hexagonal Ni3Au2Bi (P-6m2, hexagonal) / BEEF-vdW (remark: without LO-TO splitting) / highest zone-center phonon frequency 221 cm⁻¹
tetragonal TiAl2Si (I4/mmm, tetragonal) / HSE06 (remark: without LO-TO splitting) / highest zone-center phonon frequency 393 cm⁻¹
wurtzite cadmium telluride / bond-order (force field) (remark: without LO-TO splitting) / highest zone-center phonon frequency 185 cm⁻¹ [experiment: CdTe (F-43m): highest zone-centre phonon 141 cm⁻¹ (Raman scattering)]
NaInTe2 (R-3m) / PBEsol+D3(BJ) (remark: without LO-TO splitting) / highest zone-center phonon frequency 176 cm⁻¹
BaRhO6I (P312), +2.25% shear strain between [11-20] and [0001] / PBEsol (remark: without LO-TO splitting) / highest zone-center phonon frequency 650 cm⁻¹
LiVTe2 (P63/mmc), on the lattice of LiNbTe2 / HSE06 (remark: without LO-TO splitting) / highest zone-center phonon frequency 314 cm⁻¹
trigonal Hf2Sn3S10 (P-3m1, trigonal), +3.6% shear strain between [11-20] and [0001] / r2SCAN+D3(BJ) (remark: without LO-TO splitting) / highest zone-center phonon frequency 366 cm⁻¹
rhombohedral Ge2SeTe (R3m, rhombohedral), +1.5% uniaxial strain along [1-100] / rVV10 (remark: without LO-TO splitting) / highest zone-center phonon frequency 196 cm⁻¹